Calculated properties

YMgIrPd [F-43m]; DFT-r2SCAN; unscreened Drude plasma energy 3.62 eV; energy of the lowest-lying plasmon 12.63 eV; plasmonic quality factor −ε1/ε2 at 633 nm 0.88; solar absorptance of an opaque sample 32 %; luminous transmittance T_lum for a 10 nm thin film 35 %; average interband ε₂ between 800 and 2500 nm 58
monoclinic K2Ti2O3Se2 [C2/m]; DFT-r2SCAN; electron effective mass me* along the b direction 3.2 mₑ; effective mass mn* for electrons 2° away from the a axis 4.1 mₑ
Zr3MnRh2 [P4/mmm]; DFT-r2SCAN; elastic shear modulus 41.6 GPa; Young's modulus 113 GPa; Poisson's ratio ν 0.36; theoretical density 8.22 g cm⁻³; modulus of hydrostatic compression 131 GPa; universal anisotropic index 0.18
HgGaAlTe4 [I-4]; r²SCAN shifted to the HSE06 gap + SOC; n(0) 2.98; high-frequency relative permittivity 8.89; refractive index at 589 nm 3.62; zero-frequency electronic birefringence Δn(0) 0.047; birefringence at a wavelength of 589 nm 0.056; energy at which direct absorption first reaches 1 per micrometre 1.77 eV
rhombohedral CsTl2Mn3Cl9 [R-3m]; r²SCAN+U+rVV10 shifted to the HSE06 gap; n(0) 1.88; high-frequency relative permittivity 3.55; refractive index at 589 nm 1.92; zero-frequency electronic birefringence Δn(0) 0.003; birefringence at a wavelength of 589 nm 0.003; constringence 31
monoclinic ordered FeTe1.5S0.5 [Pm]; DFT-r2SCAN; logarithmic volume derivative of the magnetic moment 0.56; modulus of hydrostatic compression 40.0 GPa
orthorhombic BaSr2Al2Sn2 [Immm]; DFT-r2SCAN; bulk modulus B0 38 GPa
tetragonal SrNbO3 [I4/mcm]; DFT-r2SCAN; atomic volume 13.1 A^3/atom [measured: SrNbO3 (Pnma): volume = 13.07 Å³/atom (diffraction)]